Simulation summary

Formula; Space group; System; Functional; Remark; Result; measured
PtFe; Pm-3m; -; PBE; not the ground state; volume 14.3 Å³ per atom; PtFe (P4/mmm): volume 13.80 Å³/atom (diffraction)
NbZr2TaO8; No. 115; -; PBEsol; -; "density 7.573 g/cm³; mean distance to the nearest neighbour 2.061 Å; lattice constant a 3.561 Å; lattice constant c 10.10 Å; mean distance from the Ta site to its 4 nearest neighbours 2.040 Å"; -
NiVRbO6; No. 74; -; LDA; -; "density 4.440 g/cm³; mean distance to the nearest neighbour 1.930 Å; lattice constant a 6.565 Å; lattice constant b 6.922 Å; mean distance from the Ni site to its 6 nearest neighbours 1.808 Å"; -
PtPdF8; C2; -1% uniaxial strain along [100]; PBE; -; volume 13.6 Å³ per atom; -
GaIn2PAs2; No. 8; +1% biaxial strain in the (001) plane; PBEsol; -; lowest optical phonon at the zone centre (negative if imaginary) 57.62 cm⁻¹; -
Mg3Hg2ZnSe6; P3m1; -; PET-OMAD-S (machine-learned potential); -; elastic constant C44 10.98 GPa; -
Ba2RuNbO6; P4/mmm; +1% biaxial strain in the (001) plane; PBE; -; strain normal to the (001) plane -0.521 %; -
PbAlLa; No. 109; -; PET-OMat-S (machine-learned potential); -; formation energy -0.39 eV per atom; -
Cu2PbZrTe4; Pm; -; HSEsol; -; calculated smallest direct gap 0.406 eV; -
Sc3InN4; R-3m; +3.6% uniaxial strain along [1-100]; PBE; -; "lattice constant a 3.316 Å; lattice constant c 31.22 Å; density 5.240 g/cm³; mean distance to the nearest neighbour 2.262 Å; shortest distance from N to its first shell of neighbours 2.248 Å; longest distance from N to its first shell of neighbours 2.408 Å"; -
Sn3S4Se2; No. 12; C2/m order with 39% unlike pairs; HSE06+D3(BJ); -; calculated band gap 1.51 eV; -
Cu6GaPb; Pmm2; -2% uniaxial strain along [100]; PET-OMat-S (machine-learned potential); -; "energy relative to the unstrained cell 1.773 meV/atom; uniaxial stress, positive in tension -1.942 GPa"; -
MgAu2GeS4; No. 121; -; PBE; -; calculated band gap 0.00 eV; -
Ti3CoSi8; Pm-3m; -; PBE; -; density of states within about 0.4 eV of the Fermi level 0.660 states/eV per atom; -
La2ScAlO6; I4/m; +2% biaxial strain in the (001) plane; PBE; doubtful; hole mass (harmonic mean over directions) 3.293 m_e; -
CrWRuN3; No. 156; -; LDA; doubtful: it includes the strain energy of another functional's geometry; formation energy -0.37 eV per atom; -